Simulation summary

r2SCAN gives tetragonal Sr₂Cu₃AgGe₄ [P4̄m2] a cell volume per atom of 19 Å³ per atom.

r2SCAN predicts that tetragonal Na₂FeGeS₄ [I4̄] has a cell volume per atom of 23 Å³ per atom.

r2SCAN gives tetragonal Ca₂Zn₃InGa₄ [P4̄m2] a cell volume per atom of 20 Å³ per atom.

r2SCAN gives trigonal Mg₂Rh₃Ge [P3̄m1] a cell volume per atom of 14 Å³ per atom.

r2SCAN+U gives orthorhombic MnCr₂IrO₈ [Cmmm] a cell volume per atom of 10 Å³ per atom.

r2SCAN predicts that hexagonal CaLa₅In₃ [P6̄2m] has a cell volume per atom of 33 Å³ per atom.

r2SCAN+rVV10 predicts that triclinic Na₃P₃O₉·6H₂O [P1̄] has a cell volume per atom of 10 Å³ per atom.

r2SCAN+rVV10 gives cubic Rb₂PbBr₆ [Fm3̄m] a cell volume per atom of 34 Å³ per atom.

r2SCAN gives cubic Mn₃AlC [Pm3̄m] a cell volume per atom of 12 Å³ per atom.

r2SCAN+rVV10 predicts that triclinic C₁₁H₉Cl₂NO₅ [P1̄] has a cell volume per atom of 10 Å³ per atom.

r2SCAN predicts that triclinic Y₅Co₂Ag₂ [P1̄] has a cell volume per atom of 24 Å³ per atom.

r2SCAN predicts that tetragonal V₅MoRu₄ [P4/mmm] has a cell volume per atom of 14 Å³ per atom.

r2SCAN gives Ti2Mn4Al3C3 [C2/c] a cell volume per atom of 12 Å³ per atom.

r2SCAN predicts that tetragonal Rb₃AgF₇ [P4/mbm] has a cell volume per atom of 18 Å³ per atom.

r2SCAN predicts that orthorhombic Ta₃RuN [Cmcm] has a cell volume per atom of 14 Å³ per atom.

r2SCAN+rVV10 predicts that monoclinic C₁₀H₁₈OS₄ [P2₁] has a cell volume per atom of 10 Å³ per atom.

r2SCAN+U predicts that rhombohedral Ce₃VO₆ [R3̄] has a cell volume per atom of 15 Å³ per atom.

r2SCAN+rVV10 predicts that triclinic C₁₃H₉FN₄O₄ [P1̄] has a cell volume per atom of 10 Å³ per atom.

r2SCAN gives Np2ClF6 [Immm] a cell volume per atom of 16 Å³ per atom.

r2SCAN+U predicts that trigonal LiMnScCl₆ [P3̄1c] has a cell volume per atom of 22 Å³ per atom.

r2SCAN predicts that tetragonal GeSi₃ [P4̄m2] has a cell volume per atom of 21 Å³ per atom.

r2SCAN predicts that monoclinic Cs₅AgF₆ [C2/m] has a cell volume per atom of 25 Å³ per atom.

r2SCAN+rVV10 predicts that monoclinic Tl₃U₂PuSe₆ [C2/m] has a cell volume per atom of 30 Å³ per atom.

r2SCAN predicts that monoclinic BaWO₂F₄ [P2/c] has a cell volume per atom of 16 Å³ per atom.

r2SCAN gives tetragonal TiRhIrGa [I4̄m2] a cell volume per atom of 14 Å³ per atom.

r2SCAN predicts that monoclinic Y₂Co₂In₃ [C2/m] has a cell volume per atom of 21 Å³ per atom.

r2SCAN predicts that cubic La₂AgZn [Fm3̄m] has a cell volume per atom of 27 Å³ per atom.

r2SCAN gives hexagonal CsK₂ [P6₃/mmc] a cell volume per atom of 93 Å³ per atom. Experiment gives CsK2 (P63/mmc) a volume of 87.50 Å³/atom (diffraction).

r2SCAN+rVV10 predicts that monoclinic C₁₁H₁₃NO [P2₁] has a cell volume per atom of 9 Å³ per atom.

r2SCAN+U predicts that NiCoSnF6 [P312] has a cell volume per atom of 14 Å³ per atom.

r2SCAN+rVV10 gives triclinic C₆H₈AgBF₄N₄ [P1̄] a cell volume per atom of 10 Å³ per atom. When C6H8AgBF4N4 (P-1) is measured, the volume is 11.35 Å³/atom (293 K, diffraction).

r2SCAN+U gives monoclinic Mg₂Nb₂VO₈ [C2/c] a cell volume per atom of 11 Å³ per atom.